{"compound": "TaMnPt2", "space_group": "#139", "method": "r2SCAN", "calculated energy gap [eV]": 0.00}
{"compound": "Ag2InGaS4", "space_group": "#82", "method": "HSE06+D3", "calculated energy gap [eV]": 1.93}
{"compound": "In12TaSb3O28", "space_group": "#12", "method": "HSE06", "calculated energy gap [eV]": 2.48}
{"compound": "beta-Zr2N2S", "method": "HSE06", "calculated energy gap [eV]": 1.42, "lab value": "Zr2N2S (P63/mmc): optical gap = 2.9 eV (film, nanostructure, 99 nm, ellipsometry)"}
{"compound": "NaAlP2S6", "space_group": "#43", "method": "HSE06", "calculated energy gap [eV]": 3.70}
{"compound": "Au5GeO4", "space_group": "#14", "method": "HSE06", "calculated energy gap [eV]": 0.91}
{"compound": "ZnBe3Se4", "space_group": "#215", "method": "HSE06", "calculated energy gap [eV]": 3.55}
{"compound": "BaAgScTe3", "space_group": "#63", "method": "r2SCANh", "calculated energy gap [eV]": 1.18}
{"compound": "KAg2NbSe4", "space_group": "#40", "method": "G0W0 with spin-orbit coupling", "calculated energy gap [eV]": 2.47}
{"compound": "Sc3Fe3InGa8", "space_group": "#221", "method": "r2SCAN", "calculated energy gap [eV]": 0.00}
{"compound": "CuMg2InS4", "space_group": "#121", "method": "HSE06", "calculated energy gap [eV]": 2.41}
{"compound": "La(CN2)F", "space_group": "#63", "method": "HSE06", "calculated energy gap [eV]": 3.94}